SG4 run on In2GaAsSb2 (space group P3m1, #156), (0001) biaxial strain, ε = +0.75% (remark: without LO-TO splitting) finished: highest optical phonon frequency at Γ = 211 cm⁻¹
GGA-PBEsol run on CuGaSn2O6 (space group R3, #146) (remark: without LO-TO splitting) finished: highest optical phonon frequency at Γ = 609 cm⁻¹
LDA run on CaSn2Sb (space group P4/mmm), -1.5% biaxial strain in the (001) plane (remark: without LO-TO splitting) finished: highest optical phonon frequency at Γ = 193 cm⁻¹
r²SCAN run on In2Si (space group I4/mcm, #140), keeping the In2Al lattice (remark: without LO-TO splitting) finished: highest optical phonon frequency at Γ = 181 cm⁻¹
Stillinger-Weber (force field) run on zincblende HgS, (001) biaxial strain, ε = +1% (remark: without LO-TO splitting) finished: highest optical phonon frequency at Γ = 347 cm⁻¹ [measured: HgS (F-43m): highest zone-centre phonon 177 cm⁻¹ (film, optical spectra)]
r2SCAN+rVV10 run on HfPt4Se9Te (space group P3m1, #156) (remark: without LO-TO splitting) finished: highest optical phonon frequency at Γ = 234 cm⁻¹
PET-OMAD-S (machine-learned potential) run on HfRuC (space group P-62m, #189) (remark: without LO-TO splitting) finished: highest optical phonon frequency at Γ = 456 cm⁻¹
r²SCAN run on InGaTe2 (space group I4/mcm), -1.5% uniaxial strain along [100], other dimensions held (remark: doubtful: differences from other cells or methods may come from unequal k-meshes, smearings or other settings; without LO-TO splitting) finished: highest optical phonon frequency at Γ = 229 cm⁻¹
PET-OMat-S (machine-learned potential) run on AgF2 (space group P2_1/c, #14), (001) biaxial strain, ε = +1% (remark: without LO-TO splitting) finished: highest optical phonon frequency at Γ = 439 cm⁻¹
r²SCAN run on CsIrSe2 (space group R-3m), on the lattice of CsIrS2 (remark: without LO-TO splitting) finished: highest optical phonon frequency at Γ = 247 cm⁻¹
HSE run on Cs2SeI4 (space group I4/mmm), -2.4% biaxial strain in the (001) plane (remark: without LO-TO splitting) finished: highest optical phonon frequency at Γ = 140 cm⁻¹
GGA-PBEsol run on RbAuTe (space group P6_3/mmc, #194) (remark: without LO-TO splitting) finished: highest optical phonon frequency at Γ = 118 cm⁻¹
r²SCAN run on AgGaSe2O8 (space group C2/m, #12), (001) biaxial strain, ε = -1% (remark: without LO-TO splitting) finished: highest optical phonon frequency at Γ = 962 cm⁻¹
r2SCAN+D3(BJ) run on Ti3S3Se2Te (space group R3, #146), under uniaxial strain of +3.6% in the [0001] direction (remark: without LO-TO splitting) finished: highest optical phonon frequency at Γ = 364 cm⁻¹
GGA-PBEsol run on Fr2NbSeCl5 (space group I4mm, #107), +3% [001] uniaxial strain, lateral dimensions fixed (remark: without LO-TO splitting) finished: highest optical phonon frequency at Γ = 332 cm⁻¹
GGA-PBEsol run on Nb2O5 (space group C2/m, #12) (remark: without LO-TO splitting) finished: highest optical phonon frequency at Γ = 950 cm⁻¹ [measured: highest zone-centre phonon 995 cm⁻¹ (N, 298 K)]